AgGaCr4S8 in F-43m, (100) surface
functional: DFT (r2SCAN)
remark: may be polar
surface energy: 0.72 J/m²

O3 Sr1 Zn2 in #31
functional: DFT (r2SCAN)
density: 5.34 g/cm³
energy above competing phases: 76 meV/atom
cohesive energy: 4.21 eV/atom

As1 Er1 O1 Zn1 in #129
functional: Boltzmann equation in the hybrid HSE06
share of the lattice thermal conductivity that is tunnelling between modes in HSE06 at 300 K: 2.47 %
ratio of the best direction's lattice thermal conductivity to the worst's at 300 K by the Boltzmann equation in HSE06: 2.87
lattice thermal conductivity in its worst direction at 300 K by the Boltzmann equation in HSE06: 2.42 W/(m K)
mean width of the phonons, as a share of their frequency, in HSE06 at 300 K: 2.4 %
mean lattice thermal conductivity at 300 K by the Boltzmann equation in HSE06: 5.44 W/(m K)

B1 O3 Y1 in #63
functional: hybrid DFT (HSE06)
calculated least direct gap: 7.12 eV

GaSnS3 in P-31m, bands: hse06, direction: fastest, kelvin: 300, field: 100, length: 50, height: 0.94
functional: ensemble Monte Carlo (on r²SCAN's valleys corrected by HSE06, with an input set by hand)
remark: with an input chosen by hand, with the atoms held under strain
maximum drift velocity of electrons: 1.622 10⁷ cm/s
field at which electrons reach 90% of their maximum velocity: 31 kV/cm
field at the electrons' peak velocity: 42 kV/cm
fall of the electrons' velocity between the field of its maximum and twice that field: 31 %
mean velocity of electrons over their first 50 nm at 100 kV/cm: 2.66 10⁷ cm/s
electron mobility along the field by Monte Carlo: 590 cm²/(V s)

Au2 In4 Pr1 in #62
functional: DFT (r2SCAN)
formation energy: -0.54 eV per atom

Mn1 O4 V1 in #63
functional: DFT (r2SCAN)
shear modulus: 40 GPa
Young's modulus: 107 GPa

Ca1 In2 Ni1 in #63, (0 4 1) slab, spin-paired calculation
functional: r²SCAN+rVV10
surface energy: 1.09 J/m²

Al1 Ge1 Se1 in #166
functional: DFT (r2SCAN)
formation energy: -0.59 eV per atom

La1 N3 W1 in #160
functional: hybrid DFT (HSE06)
calculated band gap: 1.39 eV
experiment: La1 N3 W1 (R3c): band gap = 1.2 eV (powder)

ZrNbO4 in C2/m
functional: G₀W₀@r²SCAN
electrons' onset of fast impact ionisation by G0W0: 7.32 eV
calculated band gap by G0W0, as the ionisation rates use it: 1.68 eV
lifetime of electrons 15 eV above the conduction bottom by G0W0: 0.98 fs

orthorhombic NiGe in #62, (1 0 1) slab, spin-paired calculation
functional: r²SCAN+rVV10
work function: 5.00 eV

As1 Fe1 Ti1 in #189
functional: DFT (r2SCAN)
density: 7.12 g/cm³
energy above competing phases: 25 meV/atom
cohesive energy: 4.75 eV/atom
states at Fermi level: 0.48 per eV per atom

wurtzite MgTe in P63mc
functional: phonons at Γ and the response to a field (r²SCAN+rVV10)
static permittivity, as AMSET was given it: 7.2
polar phonon's effective energy: 36 meV

Ir1 Os8 in #139
functional: DFT (r2SCAN)
formation energy: 0.70 eV per atom

Cu1 Ga1 Mg1 Te3 in #20, temperature: 300
functional: Boltzmann equation in r²SCAN+rVV10
mean lattice thermal conductivity at 300 K by the Boltzmann equation in r2SCAN: 7.01 W/(m K)
lattice thermal conductivity in its worst direction at 300 K by the Boltzmann equation in r2SCAN: 4.91 W/(m K)
ratio of the best direction's lattice thermal conductivity to the worst's at 300 K by the Boltzmann equation in r2SCAN: 1.69
mean width of the phonons, as a share of their frequency, in r2SCAN with dispersion forces at 300 K: 1.2 %
share of the lattice thermal conductivity that is tunnelling between modes at 300 K by the Boltzmann equation in r2SCAN: 1.41 %

Pd1 Sc1 Si1 in #62
functional: r²SCAN, for the best-conducting or the mean polarisation
remark: above a zero of ε1 at 1.12 eV that is too damped to count
energy of the lowest plasmon for the best-conducting or the mean polarisation: 16.70 eV

Ni2FeO2(BO3) in Pbam
functional: r²SCAN+U
net magnetic moment: 0.33 μB per atom

Ga1 Hf2 N1 in #194
functional: DFT (r2SCAN)
shear modulus: 112 GPa
Young's modulus: 276 GPa

Al3 Au2 La1 in #191, (11-20) slab
functional: DFT (r2SCAN)
work function: 4.19 eV

Pa2ZnAl3 in P63/mmc
functional: DFT (r2SCAN)
remark: the magnetic order is undecided
largest atomic moment: 0.45 μB
magnetisation: 0.12 T
size of the spin polarisation at Fermi level: 27 %
lead of parallel spins over the best other order: 0.0 meV per magnetic atom

B3 Li2 Mn3 O9 in #1
functional: Meep, on r²SCAN+U with the gap of HSE06
wire grid's extinction ratio at 193 nm: 5.6 dB
wire grid's transmittance at 193 nm: 68 %

Ag1 Te2 Y1 in #113
functional: strained cells' stresses (r²SCAN+rVV10)
longitudinal modulus, as AMSET was given it: 78 GPa

ordered ScSe0.75S0.25 in #65
functional: DFT (r2SCAN)
plasma energy in r2SCAN: 3.58 eV
resistivity at 300 K of a square wire 8 nm wide in r2SCAN: 57.1 μΩ cm
phonon-limited resistivity at 77 K by Ziman's formula in r2SCAN: 9.58 μΩ cm
Drude lifetime of the electrons at 300 K: 6.58 fs
rise of the phonon-limited resistivity with temperature at 300 K in r2SCAN: 0.359 % per K
ratio of the highest to the lowest resistivity by direction in r2SCAN: 1.84

Al1 Ge1 O3 in #162
functional: r²SCANh
net magnetic moment: 0.00 μB per atom

NbWNi6 in Pmm2
functional: DFT (r2SCAN)
volume: 11.8 Å³ per atom

As3 Pb2 Sn2 in #166, (0001) slab
functional: r²SCAN+rVV10
surface energy: 0.54 J/m²

ordered SrSe0.5S0.5 in #166
functional: DFT (r2SCAN)
lattice thermal conductivity along a at 300 K by the Boltzmann equation in r2SCAN: 7.10 W/(m K)
lattice thermal conductivity along b at 300 K by the Boltzmann equation in r2SCAN: 7.10 W/(m K)
lattice thermal conductivity along c at 300 K by the Boltzmann equation in r2SCAN: 7.29 W/(m K)
free path beyond which half of the heat is carried at 300 K by the Boltzmann equation in r2SCAN: 32.4 nm
mean lattice thermal conductivity with one isotope of each element at 300 K by the Boltzmann equation in r2SCAN: 7.30 W/(m K)
share of the heat-carrying phonons' scattering that is by four-phonon collisions at 300 K by the Boltzmann equation in r2SCAN: 9.8 %

Ga2Si2O7 in P-1
functional: DFT (r2SCAN)
volume: 11.0 Å³ per atom

LaTlSn2 in P4/mmm
functional: r²SCAN+rVV10
volume: 27.6 Å³ per atom

InSbTe4 in C2/m
functional: HSE06+D3
net magnetic moment: 0.00 μB per atom

Al5 O12 Sc3 in #148
functional: DFT (r2SCAN)
electronic permittivity: 3.66
lowest optical vibration at Γ: 152 cm⁻¹
highest vibration at Γ, with the longitudinal shift: 831 cm⁻¹
mean frequency of the polar vibrations: 349 cm⁻¹